| Formula | Space group | System | experiment | Method | Remark | Result |
|---|---|---|---|---|---|---|
| 1T-HfS2 | - | isolated sheet, 1L | - | DFT (LDA) | - | electron affinity (EA) 5.38 eV |
| BeCdSn2As4 | I-42m, no. 121 | neutral Sn vacancy, 32 atoms/cell | - | DFT-PBEsol | - | calculated HOMO-LUMO gap 0.000 eV |
| Cd2SnSi2O8 | C2/m, no. 12 | - | - | DFT-r2SCAN | - | lattice constant a 13.26 angstrom; b-axis length 3.077 angstrom; cell parameter along the c axis 10.04 angstrom |
| Ca3Cu7Ga2 | C2/m, no. 12 | - | - | DFT (LDA) | - | electronic DOS in a window of about ±0.4 eV centered on the Fermi energy 0.470 states/eV per atom |
| Ir2Ni | Immm, no. 71 | (100) face, 12.1-Å-thick slab | - | rev-vdW-DF2 | - | calculated E_g 0.00 eV |
| Ir7Rh2 | P-31m | (0001) surface, 13.2 Å film | - | PET-MAD-S 1.6 (machine-learned potential) | - | surface energy γ 2.52 J/m2 |
| Ba3Cu6Si2Ge | C2/m, no. 12 | - | - | PBEsol+D3(BJ) | doubtful: it includes the strain energy of another functional's geometry | E_form -0.24 eV atom⁻¹ |
| Sb2SeTe2 | P-1, no. 2 | neutral Te vacancy (site 1 of 3), 30 atoms/cell | undoped Sb2SeTe2 (alloy, R-3m): band gap = 0.24 eV (300 K, infrared transmission) | PBE0 | doubtful | calculated largest E_g near the Fermi energy 0.980 eV; calculated HOMO-LUMO gap 0.980 eV |
| AgIn4 | I4/m, no. 87 | - | - | PET-OMAD-S (machine-learned potential) | - | G_VRH 5.06 GPa; Hill-averaged Young's modulus 14.70 GPa; second-order elastic constant C11 68.35 GPa; second-order elastic constant C12 45.37 GPa; second-order elastic constant C13 44.56 GPa; second-order elastic constant C33 53.42 GPa |
| Au6Ag15Zn10Ni2 | C2/m, no. 12 | intermediate pair configuration | - | DFT-r2SCAN | - | shortest Ni–Ni distance 3.896 angstrom |
| BaNi4Au8 | I4/mmm, no. 139 | neutral B interstitial, 26 atoms/cell | - | DFT-r2SCAN | - | greatest distance moved by any host atom 0.488 angstrom |
| ScZnIn | P31m, no. 157 | Ag replacing Zn (next to 3 In and 6 Sc), 1/9 substitution | - | PET-MAD-S 1.6 (machine-learned potential) | - | substitution energy E_sub 0.09 eV |
| TaRh2Zn | I4/mmm, no. 139 | (100) face, 8.1-Å-thick slab | - | DFT-r2SCAN | - | surface energy γ 2.53 J/m2 |
| CaAgGe2 | Pnma, no. 62 | Hf replacing Ca, 1/8 substitution | - | PET-MAD-S 1.6 (machine-learned potential) | - | substitution energy E_sub 2.15 eV |
| V4SiSb2 | I4/mcm, no. 140 | (101) face, 10.5-Å-thick slab | - | DFT-HSE06 | - | calculated E_g 0.00 eV |
| Zr2WVC4 | R3m, no. 160 | - | - | PET-OMAD-S (machine-learned potential) | - | G_VRH 172.8 GPa; Hill-averaged Young's modulus 427.2 GPa; second-order elastic constant C11 489.9 GPa; second-order elastic constant C12 147.9 GPa; second-order elastic constant C13 174.9 GPa; second-order elastic constant C33 451.7 GPa |
| Mg3IrGa3Ge2 | P-62m, no. 189 | (10-10) face, 17.7-Å-thick slab | - | MACE-MPA-0 (machine-learned potential) | - | surface energy γ 0.70 J/m2 |
| Ba2AgCu3As4 | P-4m2 | - | - | vdW-DF2 | - | electronic DOS in a window of about ±0.4 eV centered on the Fermi energy 0.380 states/eV per atom |
| CuGa2Te4 | P-42m, no. 111 | - | - | DFT-r2SCAN | - | volume 29.5 Å^3/atom |
| Pb2CdSe3 | P-3m1 | (10-10) surface, 14.6 Å film | - | vdW-DF-C09 | - | ionisation energy 4.84 eV |
| Sc5PS4 | Immm, no. 71 | (010) face, 10.3-Å-thick slab | - | DFT-r2SCAN | - | electronic DOS in a window of about ±0.2 eV centered on the Fermi energy 0.608 states/eV per atom |
| SrCa3Au4 | P4/mmm, no. 123 | neutral Ca vacancy (site 1 of 3), 32 atoms/cell | - | DFT-PBEsol | - | electronic DOS in a window of about ±0.4 eV centered on the Fermi energy 0.596 states/eV per atom |
| Rh6Al2B | Fm-3m, no. 225 | (111) face, 18.0-Å-thick slab | - | DFT-r2SCAN | - | mean nearest-neighbor separation 2.165 angstrom; separation of the film's two opposite outermost atomic planes 15.72 angstrom; shortest interatomic distance d_min 1.990 angstrom |
| MnPdO4 | C2/m | sheet, 1 layer | - | rVV10 | not the ground state | average electron effective mass 1.37 m₀ |
| MgAg2TeSe4 | Imma, no. 74 | Li replacing Mg, 1/4 substitution | - | DFT-HSE06 | - | electronic DOS in a window of about ±0.4 eV centered on the Fermi energy 0.260 states/eV per atom |
| NaTaN2 | I-42d, no. 122 | - | - | vdW-DF3-opt1 | - | E_form -1.08 eV atom⁻¹ |
| Pt2Se3Te | Pm, no. 6 | neutral Pt vacancy (next to 4 Se and 2 Te), 24 atoms/cell | - | rVV10 | doubtful: the cell, or its vacuum, may be too small for this result | electronic DOS in a window of about ±0.4 eV centered on the Fermi energy 0.407 states/eV per atom |
| LiZnCl3 | - | neutral Cl vacancy (2-fold site) in a sheet, 40 atoms/cell | - | SCAN+rVV10 | - | cell spin magnetic moment 1 μ_B; largest local spin magnetic moment μ_spin 0.147 μ_B |
| Cu2TlAlSe4 | I-42m | Ni substituting for Cu, 1 in 8 | - | PBEsol+DMFT | - | max. long-lived d moment (PM state) 0.901 μ_B; largest instantaneous d-electron local moment 1.030 μ_B |
| La3Al4Ge2 | C2/m, no. 12 | (010) face, 4.3-Å-thick slab | - | HISS+SOC | - | work function 3.08 eV |
| Hf3PtCu2Zn3 | P-62m | (10-10) surface, 17.7 Å film | - | DFT-r2SCAN | - | work function 3.90 eV |
| Cu2HgIn2S5 | P1 | Al substituting for In (site 1 of 2), 1 in 8 | - | DFT-HSE06 | doubtful: it includes the strain energy of another functional's geometry | substitution energy E_sub -1.25 eV |